LaB6 (Pm-3m), +0.75% uniaxial strain along [001] by PET-OMat-S (machine-learned potential) => mean atomic volume 10.3 Å3/atom; vs experiment: unstrained LaB6 (Pm-3m): volume 10.26 Å³/atom (diffraction)
LiNbS<sub>3</sub> (R-3, rhombohedral), +1.5% strain along [1-100], no Poisson relaxation by DFT (PBEsol) (remark: doubtful) => m<sub>e</sub>* 0.88 m₀
hcp Cd by PW91 => (ρλ)_c 10.02 10⁻¹⁶ Ω m²
Ba<sub>3</sub>SrMn<sub>2</sub>O<sub>6</sub> (Cc, monoclinic) by PBE+U => lattice constant a 5.949 Å, cell length b 11.51 Å, c-axis lattice parameter 12.61 Å, conventional unit cell angle β 94.10 deg
Fe<sub>6</sub>CuNi (P4/mmm, tetragonal) by MACE-MPA-0 (machine-learned potential) => mean atomic volume 11.9 Å3/atom
LiGa<sub>3</sub> (Pm-3m, cubic) by DFT (PBEsol) (remark: doubtful) => mean Fermi speed 12.35 10⁵ m/s
ordered W<sub>0.5</sub>Mo<sub>0.5</sub>O<sub>3</sub>, isolated sheet by DFT (PBEsol) => computed band gap 1.19 eV
ordered Si<sub>0.5</sub>Ge<sub>0.5</sub> (P-6m2, hexagonal), under biaxial strain of -1.6% in the (0001) plane by DFT (r2SCAN) => lattice constant a 3.844 Å, c-axis lattice parameter 6.484 Å, crystal density 4.030 g/cc, average distance from each atom to its closest neighbor 2.367 Å, smallest first-neighbour distance of germanium 2.370 Å, largest Ge–ligand distance in the first coordination shell 2.458 Å
Sr<sub>2</sub>PbSnF<sub>8</sub> (P4mm, tetragonal) by PBE+D3(BJ) => m<sub>e</sub>* 0.66 m₀
Hg<sub>2</sub>O (Pn-3m, cubic), external pressure of 2 GPa by DFT (LDA) => mean atomic volume 20.9 Å3/atom
Hf<sub>2</sub>ZrTiO<sub>8</sub> (Cm, monoclinic), uniaxial strain ∥ [001]: +1.5% by PET-OMat-S (machine-learned potential) => total energy per atom referenced to zero strain 2.368 meV per atom, σ (uniaxial, tension positive) 3.667 GPa
KFeSi<sub>3</sub>O<sub>8</sub> (P-1, triclinic) by DFT (r2SCAN) => maximum atom-resolved spin moment 4.100 μ_B
NiRu<sub>2</sub> (I4/mmm, tetragonal) by MACE-MPA-0 (machine-learned potential) (remark: without LO-TO splitting) => highest Γ-point phonon frequency 216 cm-1
Co<sub>2</sub>Pt<sub>3</sub>Si<sub>10</sub> (I4/mmm, tetragonal), external pressure of 6 GPa by DFT (PBEsol) => N(E) within ~0.4 eV of E<sub>F</sub> 0.172 states/eV per atom
ZrMoCS (P-6m2), +0.5% biaxial strain in the (0001) plane by DFT (PBEsol) => out-of-plane strain ε<sub>⊥</sub> for the (0001) orientation -0.410 %
BaSrTi<sub>2</sub>O<sub>6</sub> (Fm-3m, cubic), uniaxial strain ∥ [111]: -4.5% by BLYP => computed band gap 1.64 eV; vs experiment: Ba0.5Sr0.5TiO3 (alloy, Pm-3m): optical gap 3.2 eV (film, spin-coated at 8000 rpm on Si(100), annealed 850 C, reflectance Tauc plot)